Simulation summary

## WMo2C3 (space group Cm)
r2SCAN results
resistivity at 300 K: 10 μΩ cm

## Hg3CdSe2Te2 (space group Pmm2)
r2SCAN results
formation energy: -0.3 eV per atom

## ScSb2Se2S2Br (space group C2/m), +1% uniaxial strain along [010]
rVV10 results
remark: without LO-TO splitting
highest zone-center phonon frequency: 273 cm⁻¹

## V2WTiGe2 (space group P4mm)
HSE06 results
remark: without LO-TO splitting
highest zone-center phonon frequency: 340 cm⁻¹

## GaAlBaB2O7 (space group R3), +2.4% strain along [11-20], no Poisson relaxation
r2SCAN results
energy relative to the unstrained cell: 4.809 meV/atom
uniaxial stress, positive in tension: 4.186 GPa

## LaPd2B2C (space group I4/mmm)
r2SCAN results
resistivity at 300 K: 22 μΩ cm

## CsCl-type ScMg
LDA results
density of states within about 0.4 eV of the Fermi level: 1.153 states/eV per atom

## Y4NiCu3 (space group P4/mmm)
WC+SOC results
density of states within about 0.2 eV of the Fermi level: 0.706 states/eV per atom

## Al3GaLa (space group I4mm)
PBEsol results
lowest optical phonon at the zone centre (negative if imaginary): 100.5 cm⁻¹
resistivity from phonons at 300 K (in the basal plane): 21.57 μΩ cm
resistivity from phonons at 300 K (along c): 14.29 μΩ cm
electron-phonon coupling constant λ: 0.423
electrons' mean free path at 300 K: 7.434 nm

## BN (space group Fmm2)
DD-PBE0 results
calculated smallest direct gap: 6.581 eV
measured: BN (hexagonal layered, P63/mmc): smallest direct gap = 6.36 eV (film, 300 K, photocurrent excitation spectroscopy)

## L12 PdAu3 (space group Pm-3m)
SCAN results
remark: doubtful
density of states within about 0.2 eV of the Fermi level: 0.301 states/eV per atom
mean Fermi velocity: 8.734 10⁵ m/s

## PdMoNb2 (space group P4/mmm)
HSE06 results
bulk modulus: 211 GPa

## ordered Ba0.25Ca0.75Te (space group P4/mmm), external pressure of 2 GPa
PBEsol results
remark: without LO-TO splitting
highest zone-center phonon frequency: 214 cm⁻¹

## TiNbGe (space group P4/nmm)
PBEsol results
density of states within about 0.2 eV of the Fermi level: 0.624 states/eV per atom
shear modulus (Hill average): 76.40 GPa
Young's modulus (Hill average): 199.3 GPa
Drude plasma energy (mean over directions): 4.142 eV
Drude plasma energy (in the basal plane): 4.636 eV
resistivity times mean free path, ρλ (mean over directions): 12.46 10⁻¹⁶ Ω m²

## HfZrBr8 (space group P2)
r2SCAN+D3(BJ) results
volume: 32 Å³ per atom

## Pt3SnTe8 (space group C2/m)
r2SCAN+D3(BJ)-ATM results
density of states within about 0.4 eV of the Fermi level: 0.325 states/eV per atom

## Cd4LaY (space group F-43m)
HSE06 results
volume: 25 Å³ per atom

## Rb2PoI6 (space group I4/m)
vdW-DF results
formation energy: -1.2 eV per atom

## Ba2GeO4 (space group I4/mmm), uniaxial strain ∥ [001]: +1%
HISS results
volume: 15 Å³ per atom

## NiBaO3 (space group P63mc), uniaxial strain ∥ [1-100]: +0.8%
HISS+SOC results
calculated band gap: 3.7 eV

## ZrCaN2 (space group R-3m), biaxial ε∥ = +0.5%, (0001) plane
r2SCAN results
volume: 13 Å³ per atom

## CaO
AFQMC results
cohesive energy: 5.522 eV/atom
measured: cohesive energy = 1062.5 kJ/mol (298.15 K, enthalpy of atomisation at 298 K)

## ordered Hf0.5Ti0.5Ni3 (space group Cmmm)
PBEsol results
density of states within about 0.2 eV of the Fermi level: 0.783 states/eV per atom
shear modulus (Hill average): 85.24 GPa
Young's modulus (Hill average): 224.5 GPa
Poisson's ratio (Hill average): 0.317
longitudinal speed of sound in a polycrystal: 5.624 km/s
transverse speed of sound in a polycrystal: 2.912 km/s

## Mg2CdZnO4 (space group Cm)
r2SCAN results
lattice constant a: 12.05 Å
lattice constant b: 3.341 Å
lattice constant c: 5.785 Å
density: 4.691 g/cm³
mean distance to the nearest neighbour: 1.992 Å
β of the conventional cell: 118.1 °

## TiPdGe (space group F-43m), +1.5% biaxial strain in the (110) plane
PET-OMat-S (machine-learned potential) results
lowest optical phonon at the zone centre (negative if imaginary): 192.5 cm⁻¹

## Sn2Pt (space group Pnnm)
LDA results
density of states within about 0.2 eV of the Fermi level: 0.506 states/eV per atom

## TiTaN2 (space group Pmc21)
PBEsol results
formation energy: -1.1 eV per atom

## ordered In0.75Al0.25As0.75Sb0.25 (space group R3m)
AM05 results
formation energy: -0.2 eV per atom

## ordered In0.5Al0.25Ga0.25Sb0.25As0.75 (space group Cm)
SevenNet-0+D3(BJ) (machine-learned potential) results
remark: without LO-TO splitting
highest zone-center phonon frequency: 302 cm⁻¹

## Zn3SbI3 (space group Pm)
DD-r2SCANH results
calculated band gap: 2.4 eV

## Be2SrPAs (space group I4mm)
TM results
hole mass (harmonic mean over directions): 0.188 m_e

## B4P2BiSb (space group P-4m2)
r2SCAN results
remark: without LO-TO splitting
highest zone-center phonon frequency: 706 cm⁻¹